Calculated properties

[revPBE+D3] Sb2Te3 (R-3m, #166), 2D slab, 2-layer: IP = 4.72 eV
[DFT-PBE] K3Ag6Nb2PS12 (I222, #23): volume per atom = 25.0 Å³ per atom
[HSE06@PBE] hafnium sulfide HfS2, neutral S on the Hf site in a sheet, 36 atoms per supercell: calculated width of the largest electronic gap close to E_F = 2.278 eV, calculated energy of the lowest unoccupied state relative to the highest occupied state = 2.278 eV
[DFT-PBE] IrTe2 (P-3m1), (11-20) surface, 9.8 Å film: work function Φ = 4.84 eV; vs experiment: IrTe2 (P-3m1): work function 5.3 eV (single crystal, (001) face, 298 K, photoemission secondary-electron edge)
[DFT-r2SCAN] spinel ZnGa2O4 (Fd-3m), neutral Zn vacancy, 28-atom cell: M_tot per cell = 2 μ_B, maximum spin magnetic moment on a single atom = 0.423 μ_B
[DFT-PBE] TaW (Cmmm), (010) surface, 18.5 Å film: work function Φ = 4.75 eV
[DFT-PBE] ordered Zr0.5Ti0.5O2, (100) surface slab, thickness ~10 Å, Se replacing the outermost O atoms: electron affinity χ = 4.87 eV
[DFT-PBEsol] indium gallium aluminum nitride InGaAlN3 (P3m1, #156), neutral interstitial H atom, 24 atoms per supercell: largest host-atom relaxation distance = 0.162 angstrom
[PET-MAD-S 1.6 (machine-learned potential)] Hf3ZrC4 (R-3m), neutral Hf vacancy (site 1 of 2), 32-atom cell, from the pure elements: E_form = 9.46 eV
[DFT-PBE] ScIn2AlN4 (Pmmm): volume per atom = 11.6 Å³ per atom
[SevenNet-l3i5 (machine-learned potential)] zirconium hafnium oxide ZrHf2O6 (C222, #21): volume per atom = 25.5 Å³ per atom
[DFT-PBE] Bi2Sb2SeS3Te2, neutral S-on-Sb antisite (3-fold site) in a sheet, 20-atom cell (remark: doubtful): work function Φ = 5.58 eV